DFT results

8H-ZnS, (112̄0) plane strained biaxially by +1.6%
functional: GW (G0W0 from r²SCAN)
computed band gap: 3.4 eV
experiment: unstrained ZnS (8H, P63mc): band gap 3.83 eV

AgNb₅ (Cmmm), under uniaxial strain of +3% in the [100] direction, other dimensions fixed
functional: HSEsol
computed band gap: 0.0 eV

Ga2TeSe (R-3m), +3% shear strain between [11-20] and [1-100]
functional: BEEF-vdW
computed band gap: 0.0 eV
experiment: GaTe0.5Se0.5 (alloy, monoclinic, C2/m): band gap 1.8 eV (nanostructure, photoluminescence)

NbPt2 (Immm), on the lattice of NbCo2
functional: optB88-vdW
computed band gap: 0.0 eV